compound, space group, measured, method, remark, DOS near E_F (about ±0.4 eV) [states/eV per atom], maximum local spin moment [Bohr magnetons], energy difference ΔE with respect to the Immm ordered configuration [meV/atom]
Li2CuO2, C2/c, "Li2CuO2 (Immm): ordered moment 0.96 μB (for Cu, with the whole moment ascribed to copper, at 1.5 K, by neutron diffraction, on a powder)", DFT-LDA, doubtful, 0.501, 0.175, 142.8